Computed values

## Al5NP2As2 (space group R3m)
r2SCAN results
V/N: 19.2 Å^3/atom

## BaPt2As (space group I-42d)
PBEsol results
V/N: 27.0 Å^3/atom

## fcc Ar (space group Fm-3m), at 4 GPa
r2SCAN+D3(BJ) results
remark: doubtful
V/N: 26.0 Å^3/atom

## ordered AlCl0.5Br2.5 (space group Pm)
rev-vdW-DF2 results
V/N: 32.3 Å^3/atom

## Au5Zn3 (space group P4/mmm), at 5 GPa
PET-OMat-S (machine-learned potential) results
V/N: 16.0 Å^3/atom

## CdMnO3 (space group I4/mcm)
optPBE-vdW results
remark: not the ground state
V/N: 10.6 Å^3/atom

## CdMg7S6Se2 (space group P3m1), +3% biaxial strain in the (0001) plane
HSE06 results
V/N: 24.7 Å^3/atom

## HfNb2Si3Ge3 (space group C2)
r2SCAN+SOC results
V/N: 15.8 Å^3/atom

## GaSF (space group P3m1)
MACE-MPA-0+D3(BJ) (machine-learned potential) results
V/N: 20.5 Å^3/atom

## Sr2ZrIrO6 (space group C2/m)
r2SCAN+D3(BJ) results
V/N: 12.9 Å^3/atom

## NiIn5 (space group Pmma)
WC results
V/N: 22.1 Å^3/atom

## fcc rhodium, biaxial ε∥ = +2%, (110) plane
GFN1-xTB (tight binding) results
V/N: 14.6 Å^3/atom
experimental value: unstrained Rh (Fm-3m): volume = 13.75 Å³/atom (diffraction)

## Sc3InO (space group Pm-3m), uniaxial strain ∥ [111]: +0.5%
OFR2 results
V/N: 17.2 Å^3/atom

## BaSnZrTiO6 (space group P4mm)
r2SCAN results
V/N: 14.0 Å^3/atom

## ordered Mg0.5Cd0.5S (space group P3m1), biaxial ε∥ = +1%, (10-10) plane
PBEsol results
V/N: 23.9 Å^3/atom

## magnesium antimonate (MgSb2O6) (space group P-31m)
HSE06 results
V/N: 11.7 Å^3/atom
experimental value: MgSb2O6 (P42/mnm): volume = 10.97 Å³/atom (diffraction)

## dolomite (CaMgC2O6)
r2SCAN results
V/N: 10.6 Å^3/atom
experimental value: volume = 10.72 Å³/atom (diffraction)

## Ti3SnC (space group Pm-3m)
SevenNet-l3i5 (machine-learned potential) results
V/N: 15.5 Å^3/atom

## Ta4NbW5 (space group P4/mmm)
mBEEF results
V/N: 16.2 Å^3/atom

## AsS2 (space group C2/m)
HSE06+D3 results
V/N: 20.8 Å^3/atom

## C4H4GaI3N2 (space group P-1), biaxial ε∥ = +0.8%, (001) plane
r2SCAN+D3(BJ) results
V/N: 19.7 Å^3/atom
experimental value: unstrained C4H4GaI3N2 (P-1): volume = 19.56 Å³/atom (123 K, diffraction)

## GdAgOSe (space group P4/nmm)
r2SCAN results
V/N: 18.6 Å^3/atom

## SiC (space group P-4m2), -1% biaxial strain in the (001) plane
PET-OMat-S (machine-learned potential) results
V/N: 10.6 Å^3/atom
experimental value: unstrained SiC (R3m): volume = 10.36 Å³/atom (diffraction)

## B8 aluminum arsenide, uniaxial strain ∥ [0001]: +2%
PBEsol results
V/N: 18.2 Å^3/atom
experimental value: unstrained AlAs (F-43m): volume = 22.67 Å³/atom (diffraction)

## Pb4Po3Te (space group Pm-3m)
MS2 results
V/N: 34.7 Å^3/atom

## Mg6Pd8SbAs (space group P2/m)
PET-OMAD-S (machine-learned potential) results
V/N: 15.8 Å^3/atom

## Cu3Sn (space group P63/mmc), biaxial ε∥ = -1.2%, (11-20) plane
PET-MAD-S 1.6 (machine-learned potential) results
V/N: 13.9 Å^3/atom
experimental value: unstrained Cu3Sn (Cmcm): volume = 14.29 Å³/atom (293 K, diffraction)

## BaPbNCl (space group Pmm2)
PBEsol results
V/N: 26.3 Å^3/atom

## Zr6AlCrO2 (space group Amm2), 4 GPa
PET-MAD-S 1.6 (machine-learned potential) results
V/N: 16.4 Å^3/atom

## Y2Ga2Ge2N (space group I4/mmm), 5 GPa
PET-OMat-S (machine-learned potential) results
V/N: 17.9 Å^3/atom

## CdSbP (space group C2)
BEEF-vdW results
V/N: 28.2 Å^3/atom

## cubic perovskite BaNbO3, 2 GPa
PET-OMAD-S (machine-learned potential) results
V/N: 13.4 Å^3/atom
experimental value: BaNbO3 (Pm-3m) at ambient pressure: volume = 13.18 Å³/atom (diffraction)